DFT results

| compound | space group | system | method | remark | result | expt. |
|---|---|---|---|---|---|---|
| B20 MnSi | P213 | point defect Zn_Si, 12.5% Zn substitution | PBE | - | density of states within about 0.4 eV of the Fermi level 0.719 states/eV per atom; spin polarisation near the Fermi level -14.47 %; net spin moment of the cell 9.561 μB; largest spin moment on one atom 1.613 μB | - |
| Cd3S2Se(010) surface | Imm2 | film thickness 12.6 Å | LDA | - | computed smallest direct gap 1.104 eV | - |
| SnGe3Si2N8 | Pm | point defect V_Ge[0] (site 2 of 3), 28-atom supercell, elemental reference states | PET-OMat-S (machine-learned potential) | - | defect formation energy 8.3 eV | - |
| zinc-blende HgSe | F-43m | (110) surface, 4.3 Å film | rSCAN | - | electron affinity 4.2 eV | - |
| SnSSe | C2/m | sheet, 2 layers | HSE06@PBE | - | computed band gap 1.5 eV | SnSSe (alloy, P-3m1): band gap = 1.59 eV (nanostructure, diffuse reflectance) |
| TiGaAl | I41md | - | LDA | - | density of states within about 0.4 eV of the Fermi level 0.425 states/eV per atom | - |
| CuPt-type In0.5Al0.5P(11-20) surface | - | film thickness 4.0 Å | HSE06 | - | electron affinity 3.4 eV | - |
| CdHgSeTe(11-20) surface | P3m1 | film thickness 6.8 Å | PET-MAD-S 1.6 (machine-learned potential) | - | surface energy 0.2 J/m² | - |
| Zr3CN2 | P-3m1 | neutral H interstitial, 24-atom cell, from the pure elements | PET-OMAD-S (machine-learned potential) | - | defect formation energy 1.0 eV | - |
| ordered Hf0.5Ti0.5O2 | - | thin film exposing the (001) face, ~7 Å thick, indexed on the ordered crystal's axes | HSE06 | - | electron affinity 3.5 eV | - |
| WSSe | P3m1 | two-dimensional crystal, 3L | vdW-DF-cx | doubtful | ionization potential 5.7 eV | - |
| NiCuAl(110) surface | F-43m | film thickness 9.9 Å | PBE | - | density of states within about 0.2 eV of the Fermi level 0.491 states/eV per atom | - |
| half-Heusler NiMnSb | - | - | PBEsol | - | lattice constant a 5.819 Å; density 7.933 g/cm³; mean distance to the nearest neighbour 2.520 Å; shortest distance between two atoms 2.520 Å | a = 5.945 Å (295 K, powder X-ray diffraction), density = 7530 kg/m³, or 7.53 g/cm³ (C1_b half-Heusler) |
| KCaCO3F | - | (11-20) film, about 8 Å thick | PBE+D4 | - | electron affinity 1.8 eV | - |
| WGeSi | - | (110) film, about 14 Å thick, with Pt for the outermost Ge | PBE | - | density of states at the Fermi level 0.441 states/eV per atom | - |
| TiCu2(001) surface | Cmcm | film thickness 10.9 Å | LDA | - | computed band gap 0.0 eV | - |
| ordered In0.6Ga0.4(100) surface | I4/mmm | film thickness 3.4 Å | PBE | - | work function 4.0 eV | - |
| ordered NbAs0.5P0.5(010) surface | Imm2 | film thickness 5.1 Å | PBE | - | work function 4.4 eV | - |
| K4HfCS6(010) surface | Imm2 | film thickness 17.0 Å | HSE06@PBE | - | computed band gap 2.7 eV | - |
| CaN2(100) surface | I4/mmm | film thickness 5.4 Å | PBE | - | density of states within about 0.2 eV of the Fermi level 0.637 states/eV per atom | - |
| CdHgSSe | R3m | (11-20) surface, 6.4 Å film | PBE+D3 | - | electron affinity 4.3 eV | - |
| HfTiSi2O8 | P1 | - | PBE0 | doubtful: it includes the strain energy of another functional's geometry | energy of mixing from TiSiO4 and HfSiO4 in the C2 structure -3.744 meV/atom | - |
| tetragonal FeTe | P4/nmm | sheet, 2 layers | rev-vdW-DF2 | - | work function 4.5 eV | FeTe (P4/nmm): work function = 4.43 eV (film, 10 layers, (001) face, UPS) |
| AgSc | - | thin film exposing the (110) face, roughly 7 angstroms thick | PBEsol | - | work function 3.6 eV | - |